compound & space group & theory & maximum atom-resolved spin moment [μ_B] & experiment \\
\hline
Ba₃SrV₂O₉ & No. 194 & r2SCAN & 0.000 & - \\
lithium chromite (LiCrO₂) & No. 12 & PBE+U & 2.887 & LiCrO2 (R-3m): ordered moment 2.68 μB (for Cr, neutron diffraction) \\